Simulation summary

- InB<sub>7</sub>N<sub>4</sub>P<sub>4</sub> (Pmm2): PET-MAD-S 1.6+D3(BJ) (machine-learned potential) (remark: without LO-TO splitting) highest-frequency Γ mode without LO–TO splitting 1266 cm⁻¹
- Cs<sub>2</sub>Cu<sub>2</sub>TiSe<sub>4</sub> (P4<sub>2</sub>/mcm): CHGNet 0.3.0 (machine-learned potential) volume 28.3 Å³ per atom; vs lab value: volume 27.08 Å³/atom (153 K, diffraction)
- MgZnO2 (Pmc21): PBEsol lowest q = 0 optical phonon frequency ν<sub>opt</sub> (minus sign if imaginary) 95.60 cm⁻¹, average high-frequency dielectric constant 3.764, orientationally averaged refractive index in the long-wavelength limit 1.940
- NaInS<sub>2</sub> (R-3m), -1.2% biaxial strain in the (0001) plane: PET-OMat-S+D3(BJ) (machine-learned potential) E<sub>strain</sub> 2.413 meV atom⁻¹, avg. in-plane stress (+ = tension) -1.620 GPa
- ordered GaP<sub>0.5</sub>As<sub>0.5</sub> (Pmn2<sub>1</sub>), -1% biaxial strain in the (001) plane: HSE06@PBE theoretical minimum direct band gap 1.958 eV; vs lab value: GaP0.5As0.5 (alloy, F-43m): smallest direct gap 2.04 eV (polycrystal, 1e+17 carriers per cm³, 300 K, electroreflectance)
- MnGa<sub>4</sub> (Im-3m): r2SCAN net spin moment 0.00 Bohr magnetons per atom
- ramsdellite manganese dioxide (Pnma): PBE+D3(BJ) (remark: not the ground state) max. atomic spin moment m<sub>s</sub> 2.789 μB; vs lab value: MnO2 (P42/mnm): ordered moment 2.34 μB (for Mn)
- GeSi<sub>2</sub>O<sub>6</sub> (C222), -1% uniaxial strain along [100]: PBEsol E<sub>strain</sub> 0.533 meV atom⁻¹, uniaxial tensile stress (negative in compression) -1.160 GPa
- TaWMo<sub>2</sub>Se<sub>8</sub> (Pmm2), +3% biaxial strain in the (010) plane: PBE+D3(BJ) E<sub>strain</sub> 22.89 meV atom⁻¹, avg. in-plane stress (+ = tension) 5.853 GPa
- ordered Ta<sub>0.5</sub>Nb<sub>0.5</sub>C (C2/m), C2/m order: PET-MAD-S 1.6 (machine-learned potential) Voigt–Reuss–Hill shear modulus 131.4 GPa, isotropic Young's modulus in the Voigt–Reuss–Hill (VRH) scheme 333.4 GPa, highest zone-center phonon frequency of the computed cell 616.6 cm⁻¹, energy relative to the Cm ordering 3.014 meV atom⁻¹, ν (Hill average) 0.269, longitudinal sound velocity v<sub>l</sub> (polycrystalline) 6.141 km s⁻¹
- Sn<sub>5</sub>MgO<sub>6</sub> (P4mm): PBE0@PBE theoretical minimum direct band gap 2.648 eV
- TlGaPAs (Pmm2), +1.5% biaxial strain in the (001) plane: AM05 lowest q = 0 optical phonon frequency ν<sub>opt</sub> (minus sign if imaginary) 51.41 cm⁻¹
- ordered SrZr<sub>0.5</sub>Ti<sub>0.5</sub>O<sub>3</sub> (P4/mmm), at 5 GPa: PBE ΔV/V -2.888 %
- wurtzite H<sub>4</sub>NF, +6.75% shear strain between [1-100] and [0001]: HSE06@PBE theoretical minimum direct band gap 8.227 eV
- MnCo2O4 (I41/amd): PBE (remark: doubtful: it includes the strain energy of another functional's geometry) formation energy per atom -1.20 eV/atom
- InS (indium monosulfide) (P-6m2), on the lattice of InSe: GW (G0W0 from PBE) theoretical minimum direct band gap 0.971 eV; vs lab value: unstrained InS (orthorhombic, Pnnm): smallest direct gap 2.58 eV (single crystal, 10 K, optical absorption)